crystal	symmetry	case	functional	remark	result	measured
orthorhombic MgLaNO	Pmc2_1, orthorhombic	-	LDA	-	cell volume per atom 15.6 A^3/atom	-
orthorhombic copper(II) selenide (CuSe)	Pmmn, orthorhombic	at the lattice parameters of CuTe	HSE12s	-	calculated band-gap energy 0.00 eV	-
tetragonal Ta4CN	I-4m2, tetragonal	-	SevenNet-l3i5 (machine-learned potential)	-	G_VRH 77.00 GPa; polycrystalline Young's modulus (Hill) 207.8 GPa; C11 385.1 GPa; C12 153.4 GPa; C13 166.7 GPa; C33 325.6 GPa	-
monoclinic GeSi3C6	Cm, monoclinic	at 10 gigapascals	r2SCAN	-	frequency of the lowest Γ-point optical mode (negative values denote imaginary frequencies) 160.6 cm^-1	-
rhombohedral LiFeSn2O6	R3, rhombohedral	-	r2SCAN+rVV10	not the ground state	cell volume per atom 11.0 A^3/atom	-
skippenite (Bi2Se2Te)	-	+0.75% equibiaxial strain in (0001)	r2SCAN+D3(BJ)	-	cell volume per atom 31.0 A^3/atom	unstrained Bi2Se2Te (R-3m): volume = 29.43 Å³/atom (diffraction)
La2Zn2AsSbO2	P4mm	+2.4% biaxial strain in the (001) plane, other dimensions held	PBEsol	-	calculated band-gap energy 0.00 eV	-
rhombohedral MgCd2ZnSe4	R3m, rhombohedral	-	r2SCAN	without LO-TO splitting	highest optical phonon frequency at Γ 305 cm^-1	-
cubic yttrium niobate (YNbO4)	F-43m, cubic	-	vdW-DF3-opt1	-	G_VRH 8.62 GPa; polycrystalline Young's modulus (Hill) 24.79 GPa; C11 74.33 GPa; C12 62.49 GPa; C44 11.09 GPa	-
MgO2	Pa-3	-1% biaxial strain in the (001) plane	r2SCAN	-	volumetric mass density 3.374 g cm⁻³; average nearest-neighbor distance 1.681 Å; minimum first-shell distance around Mg 2.055 Å; longest Mg–neighbour distance in the first coordination sphere 2.077 Å; relative change in the (001) interplanar spacing 0.610 %	unstrained MgO2 (Pa-3): density = 3.3 g/cm³
orthorhombic GeSi5C2	Pmm2, orthorhombic	-	r2SCAN	-	a-axis length 3.465 Å; b lattice parameter 3.471 Å; lattice parameter c 9.896 Å; volumetric mass density 3.308 g cm⁻³; average nearest-neighbor distance 2.098 Å; minimum first-shell distance around Si 1.981 Å	-
hexagonal Rb2NaP	P6_3/mmc, hexagonal	+1.5% equibiaxial strain in (0001)	LDA	-	cell volume per atom 31.4 A^3/atom	-